Simulation summary

Formula	Space group	System	Method	Remark	Result	experiment
Ba<sub>2</sub>CaAu	P4/mmm	keeping the Ba<sub>2</sub>SrAu lattice	HSE06	-	theoretical band gap 0.00 eV	-
TiMo<sub>3</sub>S<sub>6</sub>Te<sub>2</sub>	P3m1	-	r2SCAN+rVV10	-	electronic DOS in a window of about ±0.4 eV centered on the Fermi energy 0.177 states/eV per atom	-
monoclinic MgWO<sub>4</sub>	-	-	r2SCAN	without LO-TO splitting	highest optical phonon frequency at Γ 921 cm^-1	highest zone-centre phonon 917 cm⁻¹ (Raman spectroscopy)
La2Ag2O5	C2/m	-1.5% biaxial strain in the (100) plane	r2SCAN	without LO-TO splitting	highest optical phonon frequency at Γ 565 cm^-1	-
ordered Cs<sub>1.5</sub>Rb<sub>0.5</sub>S	P-4m2	-	r2SCAN	-	average volume per atom 43.8 Å^3/atom	-
Au3VTe4	P-43m	-	r2SCAN	without LO-TO splitting	highest optical phonon frequency at Γ 245 cm^-1	-
Mg<sub>2</sub>Hg<sub>5</sub>Se<sub>2</sub>Te<sub>5</sub>	R3m	-	PBEsol	-	average volume per atom 32.2 Å^3/atom	-
InVSe<sub>2</sub>	P-6m2	shear strain of +2.25% between the [0001] and [1-100] directions	HSE06	-	electronic DOS in a window of about ±0.2 eV centered on the Fermi energy 0.393 states/eV per atom; average Fermi velocity 4.611 10⁵ m/s; E<sub>strained</sub> − E<sub>unstrained</sub> 0.492 meV/atom; σ<sub>shear</sub> 0.323 GPa	-
Ag<sub>2</sub>CdSiS<sub>2</sub>Se<sub>2</sub>	Fmm2	-	PBEsol	-	effective mass of electrons 0.11 m_e	-
RbBa<sub>2</sub>O<sub>6</sub>At	R-3	-	r2SCAN	without LO-TO splitting	highest optical phonon frequency at Γ 650 cm^-1	-
AgCr2BiCl8	I422	-	HSE06	not the ground state; without LO-TO splitting	highest optical phonon frequency at Γ 301 cm^-1	-
In2Al5As4Sb3	R3m	-	PET-MAD-S 1.6 (machine-learned potential)	-	G<sub>VRH</sub> 29.72 GPa; Hill Young's modulus E<sub>H</sub> 75.87 GPa; elastic stiffness constant C<sub>11</sub> 100.2 GPa; elastic stiffness constant C<sub>12</sub> 36.09 GPa; elastic stiffness constant C<sub>13</sub> 30.81 GPa; elastic stiffness constant C<sub>33</sub> 114.1 GPa	-
Ra<sub>2</sub>MgF<sub>6</sub>	I4/mmm	-	r2SCAN	-	min. optical phonon freq. at Γ (imag. as negative) 63.96 cm^-1; ⟨ε<sub>∞</sub>⟩ 2.453; long-wavelength index of refraction (isotropic average) 1.566; refractive index difference n<sub>e</sub> − n<sub>o</sub> -0.008	-
La3O4I	P4/mmm	-	SG4	without LO-TO splitting	highest optical phonon frequency at Γ 508 cm^-1	-
TiMo2Pt2Al3	P4mm	-	PBEsol	-	min. optical phonon freq. at Γ (imag. as negative) 58.36 cm^-1	-
YbCu<sub>2</sub>Si<sub>2</sub>	I4/mmm	-	PBEsol	-	electronic DOS in a window of about ±0.2 eV centered on the Fermi energy 0.292 states/eV per atom	-